Q: What does r²SCAN give for Y3Co2Ga3 (space group Cmcm)?
A: The maximum spin moment within an atomic sphere is 1.48 μ_B and the stabilization energy of the best altermagnetic state over the best competing magnetic state is -7.8 meV per magnetic atom.

Task: estimate the r²SCAN result for Fe3B4 (space group Immm).
Answer: maximum spin moment within an atomic sphere 1.82 μ_B

Q: What does r²SCAN+U+rVV10 give for KCaFeBr5 (space group C2/c)?
A: The maximum spin moment within an atomic sphere is 3.56 μ_B.

Q: What does r²SCAN+U give for ZnMo2O4 (space group Fd-3m)?
A: The maximum spin moment within an atomic sphere is 1.74 μ_B and the stabilization energy of the best altermagnetic state over the best competing magnetic state is -4.3 meV per magnetic atom.

Task: estimate the r²SCAN result for Gd2Sn2O7 (space group Fd-3m).
Answer: maximum spin moment within an atomic sphere 6.85 μ_B, mean spin splitting ⟨ΔEs⟩ of the filled bands (topmost 1 eV) 0.032 eV, mean spin splitting ⟨ΔEs⟩ of the empty bands (lowest 1 eV) 0.019 eV and stabilization energy of the best altermagnetic state over the best competing magnetic state 0.0 meV per magnetic atom
In experiments on it, the ordered moment is 6 μB (pyrochlore, for Gd, 0.1 K, powder neutron diffraction).

Q: What does r²SCAN give for NbCrIr6 (space group P-6m2)?
A: The maximum spin moment within an atomic sphere is 2.24 μ_B.

Q: What does r²SCAN give for Zr8Fe2Rh (space group C2/m)?
A: The maximum spin moment within an atomic sphere is 1.06 μ_B.

Task: estimate the r²SCAN result for CrFeIr2 (space group P4/mmm).
Answer: maximum spin moment within an atomic sphere 3.11 μ_B

Task: estimate the r²SCAN+U result for NiGaCrO4 (space group Imma).
Answer: maximum spin moment within an atomic sphere 2.43 μ_B and stabilization energy of the best altermagnetic state over the best competing magnetic state -6.6 meV per magnetic atom

Q: What does r²SCAN give for Co2AlB2 (space group P4/mbm)?
A: The maximum spin moment within an atomic sphere is 0.63 μ_B and the stabilization energy of the best altermagnetic state over the best competing magnetic state is -0.4 meV per magnetic atom.

Task: estimate the r²SCAN+U result for NiNp3O10 (space group P-1).
Answer: maximum spin moment within an atomic sphere 1.66 μ_B

Q: What does r²SCAN+U give for LaMo(PO4)2 (space group P-3m1)?
A: The maximum spin moment within an atomic sphere is 1.76 μ_B.